DFT results

formula	symmetry	functional	result	measured
orthorhombic NiSi	Pnma	BEEF-vdW	isotropic shear modulus 75.4 GPa; isotropic Young's modulus 196 GPa; isotropic Poisson's ratio 0.298; elastic constant C11 260 GPa; elastic constant C12 157 GPa; elastic constant C13 86.5 GPa	NiSi (Pnma): Young's modulus = 132 GPa (average for polycrystalline thin film)
fcc Ir	-	vdW-DF2	isotropic shear modulus 165 GPa; isotropic Young's modulus 409 GPa; isotropic Poisson's ratio 0.241; elastic constant C11 443 GPa; elastic constant C12 173 GPa; elastic constant C13 173 GPa	shear modulus = 220 GPa (fcc), Young's modulus = 520 GPa (polycrystal, annealed), Poisson's ratio = 0.2495 (cubic, 298 K), C11 = 580 GPa (fcc, 298 K), C12 = 249 GPa (fcc)
B2 TiNi	Pm-3m	LDA	isotropic shear modulus 24.6 GPa; isotropic Young's modulus 70.8 GPa; isotropic Poisson's ratio 0.438; elastic constant C11 201 GPa; elastic constant C12 186 GPa; elastic constant C13 186 GPa	Young's modulus = 83 GPa (austenite), Poisson's ratio = 0.33 (austenite), C11 = 180 GPa (B2), C12 = 150 GPa (B2); TiNi (phase not stated): shear modulus = 27 GPa (parent (austenite) phase)
orthorhombic perovskite SmScO3	-	optB86b-vdW	isotropic shear modulus 86.3 GPa; isotropic Young's modulus 222 GPa; isotropic Poisson's ratio 0.286; elastic constant C11 302 GPa; elastic constant C12 117 GPa; elastic constant C13 130 GPa	-
skutterudite RhAs3	-	rev-vdW-DF2	isotropic shear modulus 74.8 GPa; isotropic Young's modulus 186 GPa; isotropic Poisson's ratio 0.242; elastic constant C11 228 GPa; elastic constant C12 65.4 GPa; elastic constant C13 65.4 GPa	-
hausmannite (Mn3O4)	-	PBE+U	isotropic shear modulus 46.1 GPa; isotropic Young's modulus 122 GPa; isotropic Poisson's ratio 0.328; elastic constant C11 238 GPa; elastic constant C12 69.2 GPa; elastic constant C13 85.7 GPa	-
hcp Gd	-	HSEsol	isotropic shear modulus 28.3 GPa; isotropic Young's modulus 68.6 GPa; isotropic Poisson's ratio 0.212; elastic constant C11 80.9 GPa; elastic constant C12 25.4 GPa; elastic constant C13 16.2 GPa	shear modulus = 23.3 GPa (polycrystal, 300 K), Young's modulus = 54.8 GPa (CRC handbook value), Poisson's ratio = 0.259 (polycrystal, 295 K), C11 = 66.7 GPa (α, hcp, single crystal, 298 K, adiabatic), C12 = 25.6 GPa (single crystal), C13 = 21.3 GPa (α, hcp, single crystal, 298 K, adiabatic)
C14 TiCr2	P63/mmc	r2SCAN	isotropic shear modulus 74.1 GPa; isotropic Young's modulus 199 GPa; isotropic Poisson's ratio 0.343; elastic constant C11 333 GPa; elastic constant C12 149 GPa; elastic constant C13 158 GPa	-
NaCl-type YbS	-	vdW-DF3-opt2	isotropic shear modulus 55.0 GPa; isotropic Young's modulus 131 GPa; isotropic Poisson's ratio 0.187; elastic constant C11 189 GPa; elastic constant C12 9.9 GPa; elastic constant C13 9.9 GPa	-
B2 CoAl	Pm-3m	r²SCAN+D3	isotropic shear modulus 143 GPa; isotropic Young's modulus 342 GPa; isotropic Poisson's ratio 0.193; elastic constant C11 338 GPa; elastic constant C12 110 GPa; elastic constant C13 110 GPa	Young's modulus = 300 GPa (B2, 250 K)
tetragonal YNi2B2C	I4/mmm	revPBE+D3	isotropic shear modulus 80.0 GPa; isotropic Young's modulus 211 GPa; isotropic Poisson's ratio 0.320; elastic constant C11 296 GPa; elastic constant C12 151 GPa; elastic constant C13 146 GPa	C11 = 284 GPa (300 K, time of flight), C12 = 145 GPa (single crystal, 300 K, ultrasonic time of flight), C13 = 125 GPa (300 K, ultrasound)
body-centered cubic Ta	-	MS2	isotropic shear modulus 67.5 GPa; isotropic Young's modulus 183 GPa; isotropic Poisson's ratio 0.354; elastic constant C11 284 GPa; elastic constant C12 172 GPa; elastic constant C13 172 GPa	shear modulus = 69 GPa (annealed), Young's modulus = 186 GPa (wire), Poisson's ratio = 0.35 (annealed), C11 = 267 GPa (bcc), C12 = 161 GPa (single crystal, 300 K)
tetragonal PbBrF	P4/nmm	optB86b-vdW	isotropic shear modulus 18.6 GPa; isotropic Young's modulus 49.2 GPa; isotropic Poisson's ratio 0.323; elastic constant C11 77.5 GPa; elastic constant C12 41.8 GPa; elastic constant C13 37.8 GPa	-
rhombohedral CuCrO2 (copper chromium oxide)	R-3m	r2SCAN	isotropic shear modulus 60.0 GPa; isotropic Young's modulus 161 GPa; isotropic Poisson's ratio 0.345; elastic constant C11 236 GPa; elastic constant C12 82.1 GPa; elastic constant C13 139 GPa	C11 = 242 GPa (experimental value quoted from Aktas et al.)
cubic Eu	Im-3m	r²SCAN+D3	isotropic shear modulus 10.0 GPa; isotropic Young's modulus 24.9 GPa; isotropic Poisson's ratio 0.241	Eu (bcc, Im-3m): shear modulus = 7.9 GPa (300 K), Young's modulus = 18.2 GPa (298 K), Poisson's ratio = 0.167
hcp Dy	-	LAK	isotropic shear modulus 30.2 GPa; isotropic Young's modulus 73.6 GPa; isotropic Poisson's ratio 0.217; elastic constant C11 86.9 GPa; elastic constant C12 29.4 GPa; elastic constant C13 17.8 GPa	shear modulus = 25.5 GPa (polycrystal, 298 K), Young's modulus = 63.1 GPa (low reliability), Poisson's ratio = 0.238 (hcp), C11 = 74.66 GPa (α, hcp, single crystal, 298 K, adiabatic), C12 = 26.16 GPa (α, hcp, single crystal, 298 K, adiabatic), C13 = 21.8 GPa (hexagonal, single crystal, 298 K)